LDA predicts that monoclinic ordered Zr0.5Ti0.5Se2 (No. 10) (-3% (100) biaxial strain) has a volume of 20.9 Å³ per atom. Experimentally, unstrained Zr0.5Ti0.5Se2 (P2/m) has a volume of 23.13 Å³/atom (diffraction). PET-OMat-S (machine-learned potential) predicts that trigonal ScGaAl2N4 (No. 156) (-1% (0001) biaxial strain) has a volume of 11.7 Å³ per atom.